Comparing methods with experiment: volume

### KHgAs (P63/mmc)
| source | value | notes |
|---|---|---|
| LDA | 26.39 Å³/atom | calculated |
| HSE | 30.52 Å³/atom | calculated |
| r²SCAN | 29.88 Å³/atom | calculated |
| lab | 29.24 Å³/atom | diffraction |

### Co2P2O7 (P21/c)
| source | value | notes |
|---|---|---|
| r²SCAN | 10.65 Å³/atom | calculated |
| HSE | 10.89 Å³/atom | calculated |
| GGA-PBEsol | 10.6 Å³/atom | calculated |
| lab | 10.99 Å³/atom | 173 K, diffraction |
| lab | 10.72 Å³/atom | 293 K, diffraction |
| lab | 10.95 Å³/atom | diffraction |

### TmRhIn (P-62m)
| source | value | notes |
|---|---|---|
| r²SCAN | 20.4 Å³/atom | calculated |
| GGA-PBE | 20.91 Å³/atom | calculated |
| lab | 20.44 Å³/atom | diffraction |

### defect chalcopyrite HgAl2S4
| source | value | notes |
|---|---|---|
| GGA-PBE | 23.45 Å³/atom | calculated |
| LDA | 21.33 Å³/atom | calculated |
| HSE | 22.83 Å³/atom | calculated |
| lab | 22.07 Å³/atom | diffraction |

### hcp Gd (P63/mmc)
| source | value | notes |
|---|---|---|
| HSE | 34.75 Å³/atom | calculated |
| GGA-PBE | 33.51 Å³/atom | calculated |
| GGA-PBEsol | 31.32 Å³/atom | calculated |
| lab | 33.10 Å³/atom | diffraction |
| lab | 33.05 Å³/atom | 106 K, diffraction |

### C12H24Br2N6S3Zn (R3)
| source | value | notes |
|---|---|---|
| r²SCAN+rVV10 | 10.75 Å³/atom | calculated |
| lab | 11.27 Å³/atom | 296 K, diffraction |

### NbNiB (Cmcm)
| source | value | notes |
|---|---|---|
| GGA-PBE | 11.26 Å³/atom | calculated |
| r²SCAN | 11.09 Å³/atom | calculated |
| lab | 11.41 Å³/atom | diffraction |

### Pb2Mo(PO4)(P2O7) (P21/c)
| source | value | notes |
|---|---|---|
| r²SCAN+U | 13.58 Å³/atom | calculated |
| lab | 13.40 Å³/atom | 294 K, diffraction |